Crystal; Space group; System; measured; Functional; Remark; Result
GePb₂Si₂C₄Sn; No. 1; uniaxial [001] strain of +0.5%; -; r2SCAN meta-GGA; without LO-TO splitting; highest zone-center phonon frequency 729 cm⁻¹
V₃Cu₂; No. 139; 6 GPa; -; vdW-DF3-opt1; -; density of states within about 0.2 eV of the Fermi level 0.713 states/eV per atom
15R-zinc sulphide; -; uniaxial [1-100] strain of -3%; unstrained ZnS (15-layer polytype, R3m): volume 19.85 Å³/atom (diffraction); DFT-LDA; -; volume 18.8 Å³ per atom
calcium ferrite-type strontium indate; -; -2% equibiaxial strain in (010); -; r2SCAN meta-GGA; without LO-TO splitting; highest zone-center phonon frequency 625 cm⁻¹